{"compound": "monoclinic AuS2Sb", "space_group": "C2/m", "system": "4 GPa", "method": "DFT-LDA", "Fermi-level density of states [states/eV per atom]": 0.240}
{"compound": "CaF2-type NiSi2", "method": "DFT (PBE)", "Fermi-level density of states [states/eV per atom]": 0.303, "⟨vF⟩ [10⁵ m/s]": 6.930, "G_VRH [GPa]": 48.77, "polycrystalline Young's modulus (Hill) [GPa]": 131.4, "stiffness matrix element C11 [GPa]": 180.6, "stiffness matrix element C12 [GPa]": 124.6}
{"compound": "TiMoSe4", "space_group": "P-6m2", "system": "at 6 GPa", "method": "optB88-vdW", "Fermi-level density of states [states/eV per atom]": 0.284}
{"compound": "orthorhombic O4TiW", "space_group": "Cmmm", "method": "revPBE", "Fermi-level density of states [states/eV per atom]": 0.644}
{"compound": "hexagonal NV", "space_group": "P-6m2", "system": "in the unit cell of TaN", "method": "PW91", "Fermi-level density of states [states/eV per atom]": 0.147}
{"compound": "cubic CaGa5", "space_group": "F-43m", "system": "0.5 GPa", "method": "DFT (PBE)", "Fermi-level density of states [states/eV per atom]": 0.596}
{"compound": "hexagonal GeSn", "space_group": "P63/mmc", "method": "DFT (PBE)", "Fermi-level density of states [states/eV per atom]": 0.529}
{"compound": "antiperovskite Co4N", "system": "in the unit cell of Mn4N", "method": "PW91", "Fermi-level density of states [states/eV per atom]": 1.601, "electron spin polarization in an energy window around EF [%]": -83.22, "largest on-site spin moment [μB]": 1.907, "lab value": "Co4N (Pm-3m): ordered moment = 1.48 μB (film, for Co, 300 K, XMCD)"}
{"compound": "MnCoNi6", "space_group": "P4/mmm", "system": "-0.8% biaxial strain in the (001) plane", "method": "optB88-vdW", "Fermi-level density of states [states/eV per atom]": 1.242, "electron spin polarization in an energy window around EF [%]": -61.60, "largest on-site spin moment [μB]": 3.209}
{"compound": "NiCu", "space_group": "I41/amd", "system": "+1.5% biaxial strain in the (001) plane", "method": "WC", "Fermi-level density of states [states/eV per atom]": 1.038, "⟨vF⟩ [10⁵ m/s]": 1.930}
{"compound": "hexagonal ReS2Se2W", "space_group": "P-6m2", "system": "6 GPa", "method": "PBE+D3(BJ)", "remark": "doubtful", "Fermi-level density of states [states/eV per atom]": 0.457}
{"compound": "rhombohedral COV2", "space_group": "R-3m", "system": "6 GPa", "method": "DFT (PBEsol)", "Fermi-level density of states [states/eV per atom]": 0.500, "⟨vF⟩ [10⁵ m/s]": 4.386}
{"compound": "rhombohedral CuO6Sn2Zn", "space_group": "R3", "system": "8 GPa", "method": "DFT (PBE)", "Fermi-level density of states [states/eV per atom]": 0.468, "electron spin polarization in an energy window around EF [%]": -100, "largest on-site spin moment [μB]": 0.636}
{"compound": "Co", "space_group": "Fm-3m", "system": "no spin", "method": "TPSS", "Fermi-level density of states [states/eV per atom]": 2.168, "⟨vF⟩ [10⁵ m/s]": 3.190}
{"compound": "ZrTiH4", "space_group": "C2/m", "method": "DFT (PBEsol)", "Fermi-level density of states [states/eV per atom]": 0.310}
{"compound": "CoSb6Se2", "space_group": "P-62m", "system": "on the lattice of CoSb6Te2", "method": "r2SCAN meta-GGA", "Fermi-level density of states [states/eV per atom]": 0.527}